Computed values

When Fe6Si (space group R-3m) is calculated with PBEsol, the DOS within ~0.2 eV of EF is 0.886 states/eV per atom, the spin polarisation near the Fermi level is 37.53 %, the largest on-site spin moment is 2.254 μB, the magneto-crystalline anisotropy energy per atom (positive values indicate an easy axis) is 0.038 meV atom⁻¹, the magnetocrystalline anisotropy energy density (positive for an easy axis) is 0.564 MJ/m³ and the μ_orb of the most magnetic element is 0.039 μB.

When C8H26Al2N4 (space group P-1) (at 4.5 GPa) is calculated with vdW-DF, the conduction-band effective mass is 1.36 m_e.

We ran HSE06 on akimotoite (MgO3Si) and found that its photon energy at which the absorption coefficient reaches 10 μm⁻¹ is 8.835 eV, its reflectivity R(λ = 589 nm) is 6.132 %, its refractive index at 589 nm is 1.658, its optical extinction coefficient at a wavelength of 589 nm is 0.000, its refractive index at 193 nm is 1.773 and its optical extinction coefficient at a wavelength of 193 nm is 0.000. When MgO3Si (clinoenstatite, P21/c) is measured, the refractive index is 1.66 (at 589 nm).

When Fe3Se4 (space group Fd-3m) is calculated with optPBE-vdW (remark: not the ground state; doubtful), the E_f is -0.17 eV/atom. In experiments on Fe3Se4 (C2/m), the formation enthalpy is -212.2 kJ/mol.

We ran rVV10 on Al4Ni3Rh (space group P4/mmm) (remark: without LO-TO splitting) and found that its highest-frequency Γ mode without LO–TO splitting is 381 cm^-1.

When CoCu2 (space group P-3m1) is calculated with RPA@PBEsol (remark: doubtful: it includes the strain energy of another functional's geometry), the E_f is 0.08 eV/atom.

When C3Nb4Ti (space group P63/mmc) is calculated with MACE-MPA-0 (machine-learned potential), the Voigt–Reuss–Hill shear modulus is 86.88 GPa, the VRH Young's modulus is 233.6 GPa, the single-crystal elastic constant C11 is 396.3 GPa, the single-crystal elastic constant C12 is 200.3 GPa, the single-crystal elastic constant C13 is 166.4 GPa and the single-crystal elastic constant C33 is 392.0 GPa.

When Ge2NaS4Y (space group P2/m) is calculated with PBEsol, the conduction-band effective mass is 0.55 m_e.

When F6NiRu (space group P312) (-3% uniaxial strain along [1-100], other dimensions held) is calculated with r2SCAN, the magnetic moment per atom is 0.50 μB/atom.

We ran r2SCAN on AgBi2SiTe4 (space group P2/m) (at 2 GPa) and found that its DOS within ~0.2 eV of EF is 0.520 states/eV per atom.

When ZrSi2O6 (space group C222) (at 5 GPa) is calculated with r2SCAN, the average volume per atom is 16.3 Å³ per atom.

When AlCu2GaSe4 (space group Aem2) is calculated with PET-OMAD-S (machine-learned potential), the average volume per atom is 21.5 Å³ per atom.

When Ca2Se3 (space group P-1) is calculated with LDA, the Debye temperature from elastic constants is 250.7 K.

We ran PBEsol on ε-NTi2 (-1.2% biaxial strain in the (100) plane) and found that its average volume per atom is 11.9 Å³ per atom. As measured, unstrained NTi2 (P42/mnm) has a volume of 12.37 Å³/atom (diffraction).

When ScSnBr5 (space group Immm) is calculated with r2SCAN, the average volume per atom is 36.0 Å³ per atom.

We ran SevenNet-l3i5 (machine-learned potential) on Hg2Se4TeZn3 (space group R3m) and found that its incompressibility is 48 GPa.